Computed values

Compound & Symmetry & Case & Method & Remark & Result & lab value \\
\hline
zirconium nitride fluoride(001) & P2$_{1}$/c & 10.6 Å film & HSE06@PBE & - & calculated minimum vertical band gap 2.453 eV & - \\
InTi$_{4}$C$_{2}$Sb & P-6m2 & neutral vacancy on the Ti sublattice (site 2 of 2), 32-atom cell, from the pure elements & SevenNet-0 (machine-learned potential) & - & energy of formation 3.74 eV & - \\
delta-tungsten mononitride & P-6m2 & - & WC & doubtful: it includes the strain energy of another functional's geometry & E$_{form}$ -0.26 eV atom⁻¹ & formation enthalpy -24.5 kJ/mol (δ, WC-type, 298 K) \\
β-GaSe & P63/mmc & sheet, 3 layers & revPBE+D3 & - & ionisation energy 5.17 eV & GaSe (P-6m2): ionisation energy 5.4 eV (ultraviolet photoemission in ultrahigh vacuum) \\